{"compound": "WNbS3Te", "space_group": "P3m1", "system": "neutral sulfur-site vacancy (VS) (site 2 of 3), 24-atom cell", "method": "PBE+D3(BJ)", "average outward movement of the atoms coordinating the defect site [Å]": -0.082, "greatest distance moved by any host atom [Å]": 0.137}
{"compound": "NiCoTiSi6", "space_group": "I4mm", "system": "(100) slab, 5.5 Å film", "method": "DFT-PBE", "remark": "doubtful", "near-Fermi-level density of states (DOS, window half-width ≈ 0.2 eV) [states/eV per atom]": 0.488}
{"compound": "zinc blende BN", "system": "(110) slab, 7.7 Å film", "method": "MS2", "VBM depth below vacuum [eV]": 6.8}
{"compound": "AlGaInYN4", "space_group": "Cm", "method": "PET-OMAD-S (machine-learned potential)", "heat of formation [eV/atom]": -0.8}
{"compound": "NiPdGe2", "space_group": "Pmn2_1", "system": "(100) slab, 8.8 Å film", "method": "DFT-r2SCAN", "work function φ [eV]": 4.7}
{"compound": "Ru2N", "space_group": "R-3m", "system": "(11-20) slab, 5.5 Å film", "method": "DFT-PBE", "calculated band gap [eV]": 0.0}
{"compound": "ordered Cd0.5Zn0.5Se", "space_group": "P-4m2", "system": "neutral cadmium-site vacancy (VCd), 32-atom cell", "method": "DFT-PBEsol", "remark": "doubtful: the moment doesn't fit the electron count, so bands are partly filled on this k-mesh", "calculated widest gap in the density of states around EF [eV]": 0.836, "calculated energy of the lowest unoccupied state relative to the highest occupied state [eV]": 0.000, "experiment": "undoped Cd0.5Zn0.5Se (alloy, F-43m): band gap = 2.1 eV (experimental value quoted from Adachi's 2009 compilation)"}
{"compound": "InScYN3", "space_group": "Imm2", "system": "(010) slab, 7.1 Å film", "method": "DFT-PBE", "VBM depth below vacuum [eV]": 3.9}
{"compound": "low-temperature Li3AsO4", "system": "neutral lithium interstitial (Li_i), 32-atom cell, from the pure elements", "method": "MACE-MPA-0+D3(BJ) (machine-learned potential)", "formation enthalpy [eV]": -1.0}
{"compound": "SnGe5Si10", "space_group": "P1", "method": "DFT-PBEsol", "heat of formation [eV/atom]": 0.0}
{"compound": "NiCu4", "space_group": "C2/m", "system": "(001) surface, 5.4 Å film", "method": "r2SCAN+rVV10", "near-Fermi-level density of states (DOS, window half-width ≈ 0.2 eV) [states/eV per atom]": 0.513}
{"compound": "WSeTe", "space_group": "P63mc", "system": "sheet, 1 layer", "method": "r2SCAN+rVV10", "calculated minimum vertical band gap [eV]": 1.389}
{"compound": "HfSiO4", "space_group": "I4_1md", "method": "PBE0@PBE", "calculated band gap [eV]": 6.0, "experiment": "HfSiO4 (amorphous): band gap = 6.0 eV"}
{"compound": "Li2In2SeS3", "space_group": "C2", "system": "neutral Se vacancy, 48-atom cell", "method": "DFT-r2SCAN", "average outward movement of the atoms coordinating the defect site [Å]": -0.103, "greatest distance moved by any host atom [Å]": 0.564}
{"compound": "NbWSe3Te", "space_group": "P3m1", "system": "Ta substituting for Nb, 1 in 4", "method": "PBE+D3(BJ)", "substitutional energy [eV]": 0.2}
{"compound": "BiSbTe3", "space_group": "R3m", "system": "sheet, 1 layer", "method": "PBE+D3(BJ)", "VBM depth below vacuum [eV]": 5.1}
{"compound": "TiCuO2", "space_group": "R-3m", "system": "(11-20) slab, 7.3 Å film", "method": "DFT-PBE", "work function φ [eV]": 3.2}
{"compound": "Bi2O2Se", "space_group": "I4/mmm", "system": "neutral bismuth-site vacancy (VBi), 25-atom cell, from the pure elements", "method": "PET-OMAD-S (machine-learned potential)", "formation enthalpy [eV]": 4.6}
{"compound": "β-Ge3N4", "system": "(0001) slab, 4.7 Å film", "method": "DFT-PBE", "electron affinity (EA) [eV]": 5.8}
{"compound": "Ti2N2O", "space_group": "Cmc21", "system": "(010) surface, 6.1 Å film", "method": "DFT-PBE", "calculated band gap [eV]": 2.1}
{"compound": "Mg2AsI", "space_group": "R3m", "method": "PET-OMAD-S (machine-learned potential)", "G_VRH [GPa]": 9.29, "isotropic Young's modulus in the Voigt–Reuss–Hill (VRH) scheme [GPa]": 24.63, "C11 [GPa]": 56.12, "C12 [GPa]": 31.63, "C13 [GPa]": 8.50, "C33 [GPa]": 27.37}
{"compound": "Co3TiHfGeSi3", "space_group": "Pm", "method": "MACE-MPA-0 (machine-learned potential)", "remark": "doubtful: it relaxed to a cell whose proportions differ from the given one's by over 8%", "G_VRH [GPa]": 46.25, "isotropic Young's modulus in the Voigt–Reuss–Hill (VRH) scheme [GPa]": 126.7, "highest zone-center phonon frequency of the computed cell [cm⁻¹]": 364.4, "Ti2Co3GeSi3–Hf2Co3GeSi3 mixing energy (Amm2 endmembers as reference) [meV per atom]": 2.899, "Poisson's ratio (Voigt–Reuss–Hill average)": 0.369, "longitudinal acoustic velocity (polycrystalline average) [km/s]": 5.424}
{"compound": "Ru2B3", "space_group": "P63/mmc", "system": "(10-10) surface, 5.0 Å film", "method": "DFT-PBEsol", "mean NN distance [Å]": 1.970, "slab thickness d between the centres of the outermost atoms [Å]": 3.131, "minimum atomic pair distance r_min [Å]": 1.750}
{"compound": "L12 Pt3In", "space_group": "Pm-3m", "system": "Ga substituting for In, 1 in 8", "method": "DFT-PBEsol", "unit-cell parameter a [Å]": 3.976, "mean dopant–neighbour distance over the 12 closest atoms [Å]": 2.773, "volume change per atom [%]": -0.896}